Simulation summary

Crystal & Symmetry & System & measured & Method & Remark & Electron affinity [eV] \\
\hline
GaCdNO & Pca2_1 & (110) slab, thickness t = 8.9 Å & - & SOGGA & - & 4.5 \\
NbTeI3 & P2/c & 2D sheet, 1 layer thick & - & HSE06+D3(BJ) & - & 4.3 \\
ZrSe2 & P6_3mc & 2D sheet, 3-layer stack & ZrSe2 (P-3m1): electron affinity = 5.02 eV ((001) face, photoemission threshold minus known band gap) & r2SCAN+D3(BJ) & doubtful & 5.3 \\
Sn2S3Se & P-1 & 2D sheet, 2-layer stack & - & LDA & - & 5.6 \\
K2HSBr & P21/m & (010) surface, 7.2 Å film & - & r²SCAN & - & 1.3 \\
Li2Ba2SbBi & P-6m2 & (11-20) slab, thickness t = 4.9 Å & - & r2SCAN+D4 & - & 1.9 \\
Sc2S3 & P-3m1 & 2D sheet, 3-layer stack & - & rev-vdW-DF2 & - & 5.4 \\
Sn2SrAs2 & R-3m & (11-20) slab, thickness t = 6.3 Å & - & GGA-PBEsol & - & 3.2 \\